Simulation summary

Calculations on AlAu7 in P2/m with DFT-r2SCAN yield a density ρ of 17.00 g/cc, a nearest-neighbor distance averaged over all atoms of 2.841 Å, a cell length a of 4.140 Å, a unit cell dimension b of 4.063 Å, a unit-cell parameter c of 8.164 Å and a lattice angle β of the conventional cell of 90.56 degrees. Calculations on KTlO in C2/m (under uniaxial strain of -3.6% in the [010] direction) with PET-OMat-S (machine-learned potential) yield a volume of 24.4 Å³/atom. In experiments on unstrained KTlO (C2/m), the volume is 23.41 Å³/atom (diffraction). With GFN1-xTB (tight binding), we obtain for Ge4SiC5 in R3m (at 4 GPa) a DOS near E_F (about ±0.2 eV) of 0.165 states/eV per atom. Calculations on In2GaBNP3 in P1 (-2% (010) biaxial strain) with SevenNet-0+D3(BJ) (machine-learned potential) yield a volume of 17.2 Å³/atom. Calculations on Cd4SSe3 in P3m1 with PET-OMat-S (machine-learned potential) yield a formation enthalpy of -0.63 eV atom⁻¹. With DFT-PBEsol, we obtain for PbZn6S7 in R3m (on the lattice of CdZn6S7) a m_e* of 1.05 m₀. With DFT-PBEsol, we obtain for TaNbSe5 in Pm a DOS near E_F (about ±0.2 eV) of 0.595 states/eV per atom. Calculations on YVS4 in I4_1/a with PET-OMAD-S (machine-learned potential) (remark: without LO-TO splitting) yield an ω_max(Γ) of 458 1/cm.